When Bi3InO4Se2 (space group Amm2) is calculated with MACE-MPA-0 (machine-learned potential), the average volume per atom is 18.5 Å3/atom.
When Na2AuAlCl6 (space group P4/mmm) is calculated with DFT-LDA, the average volume per atom is 24.0 Å3/atom.
When NbMo3N4 (space group P-6m2) (P-6m2 site ordering, fraction of unlike pairs = 6%) is calculated with MACE-MPA-0 (machine-learned potential), the average volume per atom is 10.2 Å3/atom.
We ran SevenNet-l3i5 (machine-learned potential) on PZT 50/50 (space group P4mm) and found that its average volume per atom is 14.4 Å3/atom.
We ran PBE+SOC on zinc-blende aluminum phosphide (space group F-43m) and found that its average volume per atom is 20.9 Å3/atom.
When C36 NbCo2 (space group P63/mmc) (at 5 GPa) is calculated with r²SCAN, the average volume per atom is 12.1 Å3/atom. When NbCo2 (Fd-3m) at ambient pressure is measured, the volume is 12.95 Å³/atom (diffraction).
We ran PET-OMat-S (machine-learned potential) on strontium orthoplumbate (space group I4/mmm) (under 4 GPa pressure) and found that its average volume per atom is 16.1 Å3/atom. Experimentally, Sr2PbO4 (Pbam) at ambient pressure has a volume of 15.47 Å³/atom (diffraction).
When C15 HfZn2 is calculated with r²SCAN, the average volume per atom is 16.1 Å3/atom. Experiment gives it a volume of 16.34 Å³/atom (diffraction).
We ran rigid-ion Morse (force field) on cobalt ferrite (space group Fd-3m) ((001) biaxial strain, ε = -2%) and found that its average volume per atom is 10.1 Å3/atom.
We ran PET-MAD-S 1.6 (machine-learned potential) on NaPt3Al (space group P6/mmm) and found that its average volume per atom is 17.1 Å3/atom.
We ran GFN1-xTB (tight binding) on ScIn7N8 (space group C2/m) (-3% uniaxial strain along [001]) and found that its average volume per atom is 11.1 Å3/atom.
We ran EAM (force field) on CoAgCu (space group Imm2) (under 3 GPa pressure) and found that its average volume per atom is 13.4 Å3/atom.
When rock-salt CdS (space group Fm-3m) is calculated with revPBE, the average volume per atom is 21.1 Å3/atom. Measurements on CdS (F-43m) find a volume of 24.81 Å³/atom (diffraction).
We ran GGA-PBE on Ag3Ni (space group Pm-3m) and found that its average volume per atom is 16.0 Å3/atom.
We ran CHGNet 0.3.0 (machine-learned potential) on Hf3NbO8 (space group P-4m2) and found that its average volume per atom is 11.3 Å3/atom.
When Hf2ZrTi3N6 (space group Cm) (-1% biaxial strain in the (001) plane) is calculated with MACE-MPA-0 (machine-learned potential), the average volume per atom is 10.8 Å3/atom.
When NaLi2 (space group Fd-3m) (under 2.5 GPa pressure) is calculated with GGA-PBEsol, the average volume per atom is 22.0 Å3/atom.
When Cd3PbSe4 (space group Pm-3m) is calculated with PET-OMat-S (machine-learned potential), the average volume per atom is 25.4 Å3/atom.
When Bi2FeAlO6 (space group P4/mmm) (under 8 GPa pressure) is calculated with PET-OMat-S (machine-learned potential), the average volume per atom is 10.7 Å3/atom.
When Bi2PbTiO6 (space group Pmm2) is calculated with MACE-MPA-0 (machine-learned potential), the average volume per atom is 18.6 Å3/atom.
When W4MoC5 (space group Cm) (at 10 GPa) is calculated with r²SCAN, the average volume per atom is 10.2 Å3/atom.
When CePtSi2 (space group Cmcm) ((100) biaxial strain, ε = -1%) is calculated with GGA-PBE, the average volume per atom is 18.8 Å3/atom. In the lab, unstrained CePtSi2 (Cmcm) shows a volume of 18.99 Å³/atom (diffraction).
We ran SevenNet-l3i5 (machine-learned potential) on YScSi2O7 (space group C2) and found that its average volume per atom is 12.5 Å3/atom.
We ran Stillinger-Weber (force field) on Cd2ZnS2Se (space group Imm2) and found that its average volume per atom is 24.1 Å3/atom.
We ran GGA-PBEsol on ordered Hf0.25Zr0.75O2 (space group P-42m) and found that its average volume per atom is 11.0 Å3/atom.
We ran DFT-LDA on NiS (space group F-43m) and found that its average volume per atom is 15.0 Å3/atom. In the lab, NiS (R3m) shows a volume of 13.96 Å³/atom (diffraction).
When Pb2Au (space group I4/mcm) is calculated with r²SCAN, the average volume per atom is 26.2 Å3/atom. When it is measured, the volume is 25.13 Å³/atom (diffraction).
When GaSc2BN4 (space group Pm) is calculated with GGA-PBEsol, the average volume per atom is 10.3 Å3/atom.
When fcc silver is calculated with DFT-LDA, the average volume per atom is 16.0 Å3/atom. Measurements on it find a volume of 16.87 Å³/atom (diffraction).
When KMgScN2 (space group P-4m2) (under 3 GPa pressure) is calculated with GGA-PBE, the average volume per atom is 18.4 Å3/atom.
We ran PET-OMat-S (machine-learned potential) on TaVN2 (space group P4/mmm) and found that its average volume per atom is 10.0 Å3/atom.
When PdNiSi (space group P-62m) (+1.5% uniaxial strain along [0001]) is calculated with PET-OMat-S (machine-learned potential), the average volume per atom is 12.8 Å3/atom.